First-principles data

Compound	Space group	System	Method	Remark	Result	lab value
S3Ti	P21/m	-	a fit to the RPA's screening (on r²SCAN's bands)	-	screening wave vector 1.34 Å⁻¹	-
K2SnO3	Pnma	start: r²SCAN	G0W0@r²SCAN	-	minimum over k of Ec(k) − Ev(k) in r2SCAN-based G0W0 4.88 eV; direct QP gap minus fundamental QP gap (G_0W_0 from r2SCAN) 0.00 eV	-
F3Sm	Pnma	-	DFT-r2SCAN	-	mean atomic volume 12.8 Å3/atom	volume = 13.00 Å³/atom (diffraction)
Cu18Ga7HfIn9MnO36	P3m1	-	r²SCAN, without spin-orbit coupling, averaged at 300 K, over all directions	-	average hole effective mass 18.16 m_0	-
FeGe2LaO7	C2	-	DFT-r2SCAN	-	formation enthalpy -2.22 eV per atom	-
Bi3InO6	R-3	-	r²SCAN+rVV10	-	bulk modulus K 78 GPa	-
Cs2NdS4Sc	P2/c	-	DFT-HSE06	4f levels left out	calculated smallest direct band-gap energy Eg,dir 2.78 eV; calculated Eg^SOC 2.75 eV	-
MoSeS	P-6m2	-	DFT-r2SCAN	-	formation enthalpy -0.85 eV per atom	-
NaPSn	P21/c	-	r²SCAN+rVV10	-	calculated E_gap 0.40 eV	NaPSn (P63mc): optical gap = 0.95 eV (from a Tauc plot for an indirect gap, at an unstated temperature, by diffuse reflectance)
KBiTe2	R-3m	-	HSE06 with spin-orbit coupling	-	calculated E_gap 0.80 eV	-
GeHg2Pd5	P4/mmm	-	DFT-PBEsol	-	shear modulus of elasticity 42 GPa; Young modulus 116 GPa	-
CeSiO4	I41/amd	-	DFT-r2SCAN	-	formation enthalpy -3.35 eV per atom	formation enthalpy = -1972 kJ/mol (powder, 298 K, oxide melt solution calorimetry)
Cu3Ga2Al2	P4/mmm	(104) surface	DFT-r2SCAN	-	WF 4.52 eV	-
O17Ti9	Cm	-	DFT-r2SCAN	-	bulk modulus K 187 GPa	-
BaTcO3	Pm-3m	(110) surface	DFT-r2SCAN	-	surface formation energy 1.50 J/m²	-
CdN2Si	Pna21	interstitial Cl	r²SCAN, against HSE06's band edges	-	donor CTL below the CB minimum 0.75 eV; EA − EV 2.16 eV; depth of the defect's deepest level from the nearer band edge 0.75 eV	-
Ca2N3Pa	C2/c	neutral vacant N site	DFT-r2SCAN	-	change in net spin moment caused by a single vacancy 0.00 μB	-
ClGa	Cmcm	-	DFT-HSE06	-	calculated E_gap 1.97 eV	-
Hf6ReZn5	Cmmm	(100)-oriented surface	DFT-PBEsol	-	WF 4.36 eV	-
Mo4Ta	I4/mmm	-	DFT-r2SCAN	-	magnetic moment per atom 0.00 μB per atom	-
RbDyS2	R-3m	-	r²SCAN+rVV10	4f levels left out	calculated E_gap 2.59 eV	-
Ti2Ge2N	P63/mmc	-	DFT-PBEsol	-	mean atomic volume 13.7 Å3/atom	-
CuLiO2	C2/m	-	DFT-r2SCAN	-	weighted surface energy γ̄ (Wulff shape) 0.54 J/m²; percentage area of the main crystallographic form in the equilibrium habit 58 %; Wulff shape flatness 2.51; elongation of the Wulff shape 2.03; equilibrium morphology sphericity 0.66; formation energy ΔEf for a 5 nm crystallite -1.198 eV per atom	-
CaLaAlSiN4	P21	-	an estimate of Ce³⁺'s light (PBEsol ΔSCF and a learned potential's force constants)	-	estimated Stokes shift for trivalent cerium 0.22 eV; estimated PL linewidth of each Ce(III) doublet component at room temperature 196 meV	-